Calculated properties

| crystal | symmetry | method | remark | result | experiment |
|---|---|---|---|---|---|
| chalcopyrite CaGeN<sub>2</sub> | - | HSE06 | - | calculated lowest direct bandgap 4.03 eV; calculated E<sub>g</sub> (with SOC) 4.03 eV | - |
| Ba3H2Si2O6 | R-3m | HSE06 | - | calculated lowest direct bandgap 5.92 eV | - |
| Na2TiMoO6 | C2 | HSE06 | - | calculated lowest direct bandgap 4.18 eV | - |
| CuNbO<sub>3</sub> | R3c | HSE06 | - | calculated lowest direct bandgap 1.84 eV | CuNbO3 (C2/m): smallest direct gap = 2.09 eV (powder, diffuse reflectance) |
| LiN<sub>5</sub>Sc<sub>2</sub>Ti<sub>2</sub> | P-1 | HSE06 | - | calculated lowest direct bandgap 1.79 eV; calculated density 4.30 g/cc | - |
| Ba<sub>20</sub>O<sub>21</sub> | I4/m | HSE06 | - | calculated lowest direct bandgap 3.44 eV | - |
| Nb4P2S21 | C2 | HSE06 | - | calculated lowest direct bandgap 2.17 eV; calculated E<sub>g</sub> (with SOC) 2.17 eV | - |
| Sr2Ag2SeSF2 | P4mm | HSE06 | - | calculated lowest direct bandgap 2.12 eV; calculated E<sub>g</sub> (with SOC) 2.05 eV; calculated density 5.70 g/cc; energy above the lowest-energy combination of other phases 5 meV per atom | - |
| CsRbC2O4 | P21/c | HSE06 | - | calculated lowest direct bandgap 6.02 eV; calculated E<sub>g</sub> (with SOC) 5.97 eV | - |
| AlIn<sub>2</sub>Li<sub>3</sub>S<sub>10</sub>Zn<sub>4</sub> | P1 | HSE06 | - | calculated lowest direct bandgap 3.20 eV; calculated E<sub>g</sub> (with SOC) 3.18 eV | - |
| BaSc2O4 | C2/c | HSE06 | - | calculated lowest direct bandgap 5.60 eV | - |
| CoGaAl2O6 | P2/c | HSE06 | - | calculated lowest direct bandgap 3.96 eV; calculated E<sub>g</sub> (with SOC) 3.91 eV | - |
| B<sub>2</sub>CaGeO<sub>6</sub> | R-3 | HSE06 | - | calculated lowest direct bandgap 6.94 eV | - |
| half-Heusler CoHfSb | - | HSE06 | - | calculated lowest direct bandgap 2.49 eV | - |
| ordered Ga<sub>0.5</sub>Al<sub>0.5</sub>GeSe | R3m | HSE06 | - | calculated lowest direct bandgap 1.29 eV; calculated E<sub>g</sub> (with SOC) 1.18 eV | - |
| ordered Cs<sub>0.5</sub>K<sub>1.5</sub>SnCl<sub>4</sub> | P1 | HSE06 | - | calculated lowest direct bandgap 4.44 eV; calculated E<sub>g</sub> (with SOC) 4.34 eV | - |
| CdCuLiSe<sub>4</sub>Si | Pc | HSE06 | - | calculated lowest direct bandgap 2.44 eV; calculated E<sub>g</sub> (with SOC) 2.39 eV | - |
| NaO<sub>6</sub>Pr<sub>2</sub>Ru | P2<sub>1</sub>/c | HSE06 | 4f levels left out | calculated lowest direct bandgap 2.86 eV | - |
| rhombohedral ClOY | - | HSEsol | - | calculated lowest direct bandgap 6.23 eV; calculated density 3.91 g/cc; energy above the lowest-energy combination of other phases -107 meV per atom | - |
| Ba<sub>4</sub>PdSe<sub>3</sub> | P-6m2 | HSE06 | - | calculated lowest direct bandgap 1.05 eV; calculated E<sub>g</sub> (with SOC) 1.00 eV | - |
| Fr<sub>2</sub>O<sub>2</sub>Zn | I4/mmm | HSE06 | - | calculated lowest direct bandgap 3.08 eV | - |
| Hf<sub>2</sub>O<sub>6</sub>Ti | P4<sub>2</sub>/mnm | HSE06 | - | calculated lowest direct bandgap 4.36 eV | - |
| Ag<sub>2</sub>S | Cmcm | HSE06 | - | calculated lowest direct bandgap 2.11 eV; calculated E<sub>g</sub> (with SOC) 1.66 eV | Ag2S (P21/c): band gap = 1.03 eV, band gap = 1.14 eV |
| Cu3AlSiSe5 | Cc | HSE06 | - | calculated lowest direct bandgap 1.17 eV; calculated density 4.96 g/cc | - |